Simulation summary

1. NbPO5 (P4/nmm, No. 129), -1% isotropic strain within the (001) plane: PET-OMat-S (machine-learned potential) volume per atom 13 Å³ per atom; vs experiment: unstrained NbPO5 (P4/n): volume 11.97 Å³/atom (298 K, diffraction)
2. PbSi4Ge5 (R3m, No. 160): LDA volume per atom 23 Å³ per atom
3. Al3BP4 (R3m): LDA computed lowest direct bandgap 1.191 eV
4. Ti2PtZn (P4/mmm): PBE volume per atom 16 Å³ per atom